First-principles data

Q: What does r2SCAN give for TiSiO4 (space group I-4m2) (remark: doubtful)?
A: The hole mass (harmonic mean over directions) is 1.643 m_e.

Task: estimate the SevenNet-l3i5 (machine-learned potential) result for Nb5Mo3 (space group P4/mmm) (-2% biaxial strain in the (100) plane).
Answer: lowest optical phonon at the zone centre (negative if imaginary) 49.84 cm⁻¹

Task: estimate the r2SCAN result for IrNaF6 (space group R-3) (+1.5% uniaxial strain along [1-100]) (remark: doubtful: two programs disagree under PBEsol).
Answer: lattice constant c 14.82 Å
In the lab, unstrained IrNaF6 (R-3) shows a = 5.37, c = 14.7 Å (powder XRD).

Q: What does HSEsol give for SnZrBr6 (space group R-3)?
A: The bulk modulus is 17 GPa.

Task: estimate the PBEsol result for AlGa3In2As6 (space group P-4m2) (remark: without LO-TO splitting).
Answer: top optical phonon 363 cm⁻¹

Task: estimate the PBEsol result for VNbAs2P2 (space group Cm).
Answer: shear modulus (Hill average) 106.7 GPa, Young's modulus (Hill average) 258.3 GPa, Poisson's ratio (Hill average) 0.211, longitudinal speed of sound in a polycrystal 6.802 km/s, transverse speed of sound in a polycrystal 4.118 km/s and elastic Debye temperature 541.8 K

Task: estimate the PBEsol+D3(BJ) result for BiAsTe (space group C2/m) (at 1 GPa).
Answer: theoretical band gap 0.00 eV

Task: estimate the BEEF-vdW result for AgGaTe2 (space group C2).
Answer: volume 32.6 Å³ per atom
As measured, AgGaTe2 (I-42d) has a volume of 29.51 Å³/atom (diffraction).

Task: estimate the PBEsol result for Hf3GeO8 (space group Pmmm).
Answer: lowest optical phonon at the zone centre (negative if imaginary) 55.12 cm⁻¹, mean lattice thermal conductivity at 300 K 11.13 W/(m K) and mean lattice thermal conductivity at 300 K with a single isotope of each element 11.18 W/(m K)

Q: What does PBEsol give for γ-Ge3N4 (space group Fd-3m)?
A: The volume is 10.0 Å³ per atom.

Task: estimate the r2SCAN+rVV10 result for Ba6SrCa2Zn3 (space group Cmm2) (+1.5% biaxial strain in the (001) plane).
Answer: volume 43.8 Å³ per atom

Q: What does PBEsol give for CoTe5 (space group P2/m) (at 2 GPa)?
A: The lowest optical phonon at the zone centre (negative if imaginary) is -58.19 cm⁻¹.

Task: estimate the PBEsol+D3(BJ) result for K3H2F (space group P-3m1) (remark: doubtful: it includes the strain energy of another functional's geometry).
Answer: energy of formation -1.12 eV per atom

Task: estimate the LDA result for ZnCoRuTa (space group F-43m) (remark: without LO-TO splitting).
Answer: top optical phonon 241 cm⁻¹

Q: What does PET-OMat-S (machine-learned potential) give for Tl2Mg6N (space group Fm-3m)?
A: The energy of formation is -0.25 eV per atom.

Q: What does r2SCAN+D3(BJ) give for TaBa2RbO5 (space group Immm) (remark: without LO-TO splitting)?
A: The top optical phonon is 688 cm⁻¹.

Task: estimate the LDA result for Cu3Au-type SnPd3.
Answer: volume 15.3 Å³ per atom
Measurements on it find a volume of 15.71 Å³/atom (diffraction).

Task: estimate the PBEsol result for RbCsTe (space group P4/nmm) (-3% biaxial strain in the (001) plane).
Answer: static permittivity 5.9

Q: What does PBEsol give for Ni8V (space group I4/mmm)?
A: The theoretical band gap is 0.00 eV.

Q: What does HSE06 give for Mo2V4N3 (space group C2)?
A: The lowest optical phonon at the zone centre (negative if imaginary) is 148.9 cm⁻¹.

Q: What does HSE12 give for As2S3 (space group C2/m)?
A: The theoretical smallest direct gap is 1.801 eV.
In experiments on As2S3 (phase not stated), the smallest direct gap is 2.9 eV (single crystal, 10 K, strong direct-transition edge, optical absorption).

Task: estimate the r2SCAN result for Si2CSn (space group Fmm2) (+2.4% biaxial strain in the (001) plane).
Answer: energy relative to the unstrained cell 13.71 meV/atom and mean in-plane stress, positive in tension 4.787 GPa

Task: estimate the r2SCAN+SOC result for BiSc4Sb3S4 (space group I4mm).
Answer: volume 23.1 Å³ per atom

Q: What does HSE06 give for CrMoV2 (space group F-43m) (+3% biaxial strain in the (001) plane)?
A: The volume is 13.5 Å³ per atom.

Task: estimate the LDA result for Sc2SbSe (space group R-3m).
Answer: elastic constant C13 65.91 GPa, elastic constant C33 133.3 GPa, elastic constant C44 73.39 GPa, Poisson's ratio (Hill average) 0.253, longitudinal speed of sound in a polycrystal 5.198 km/s and transverse speed of sound in a polycrystal 2.988 km/s

Task: estimate the LDA result for Zn2HgTe3 (space group Imm2) (remark: doubtful: it includes the strain energy of another functional's geometry).
Answer: energy of formation -0.30 eV per atom

Q: What does MACE-MPA-0+D3(BJ) (machine-learned potential) give for GaInSSe (space group P63mc) (remark: without LO-TO splitting)?
A: The top optical phonon is 286 cm⁻¹.

Q: What does vdW-DF2 give for RuNiAl2 (space group Cmmm)?
A: The density of states within about 0.2 eV of the Fermi level is 0.238 states/eV per atom.

Task: estimate the HSE06+D3 result for MgSc2Te4 (space group R-3m).
Answer: volume 29.0 Å³ per atom

Task: estimate the PBEsol result for NiAs-type ScTe (space group P63/mmc) (+1% uniaxial strain along [1-100]) (remark: doubtful).
Answer: mean Fermi velocity 3.075 10⁵ m/s

Task: estimate the PBEsol result for Y3Co2Ga (space group P4/mmm).
Answer: density 6.488 g/cm³, mean distance to the nearest neighbour 2.891 Å, lattice constant a 3.353 Å, lattice constant c 10.34 Å and mean distance from the Y site to its first shell of neighbours 3.091 Å

Task: estimate the PBEsol result for PdIr2Ba (space group R3m).
Answer: lowest optical phonon at the zone centre (negative if imaginary) 57.66 cm⁻¹